Ba₂GeS₄ in Pnma by HSE06 → calculated energy band gap 3.37 eV
CsRb4SbTe in P4/mmm by HSE06 → calculated energy band gap 1.13 eV
copper nickel oxide CuNi₃O₄ in Cmmm by r²SCAN → calculated energy band gap 0.20 eV
In₅As₃Te₃ in Pmm2 by HSE06 → calculated energy band gap 0.14 eV
rubidium telluride Rb₂Te in P6₃/mmc by DD-RSH-CAM with spin-orbit coupling → calculated energy band gap 3.03 eV [expt.: Rb2Te (phase not stated): band gap = 3.3 eV]
AgC₄N₃ in Ima2 by HSE06 → calculated energy band gap 4.70 eV
β-B₂O₃ by HSE06 → calculated energy band gap 10.73 eV [expt.: B2O3 (amorphous): optical gap = 7.2 eV (UV absorption edge)]
Ba(IO₃)₂ in Cm by optB86b-vdW → calculated energy band gap 2.88 eV
magnesium zinc molybdenum oxide MgZnMo₃O₈ in P6₃mc by r²SCAN → calculated energy band gap 1.97 eV
rock-salt RbH in Fm-3m by HSE06 → calculated energy band gap 3.90 eV [expt.: band gap = 4.91 eV (powder, optical transmission)]
Ca3GeBr2 in Immm by HSE06 → calculated energy band gap 0.61 eV
sodium cadmium antimonide NaCdSb in Pnma by HSE06 → calculated energy band gap 0.63 eV
K₂VO₂(BO₃) in Pm by HSE06 → calculated energy band gap 3.01 eV
Tl2TeCl6 in Fm-3m by HSE06 → calculated energy band gap 3.19 eV
lanthanum silver antimonide LaAgSb₂ in P4/nmm by r²SCAN → calculated energy band gap 0.00 eV [expt.: band gap = 0 eV (a metal, no gap)]
Li₄TiGeO₆ in Cm by HSE06 → calculated energy band gap 5.96 eV
barium gallium tin hydride BaGaSnH in P3m1 by G0W0 with spin-orbit coupling → calculated energy band gap 0.66 eV
Mg₇H₁₂F₂ in P2/m by HSE06 → calculated energy band gap 5.02 eV
VMoO5(OH) in P1 by HSE06 → calculated energy band gap 3.01 eV
lithium strontium copper arsenide LiSr₂CuAs₂ in P6̄m2 by HSE06 → calculated energy band gap 1.25 eV
PbB₂O₃F₂ in P31m by HSE06 → calculated energy band gap 6.73 eV
lutetium zinc carbide Lu₃ZnC in Pm3̄m by PBEsol → calculated energy band gap 0.00 eV
barium sulfide BaS₂ in C2/c by HSE06 → calculated energy band gap 2.74 eV [expt.: BaS2 (C2/c): band gap = 2.72 eV (nanostructure, diffuse reflectance)]
LiNbO3-type ZnSnO₃ in R3c by HSE06 → calculated energy band gap 3.19 eV [expt.: band gap = 3.4 eV]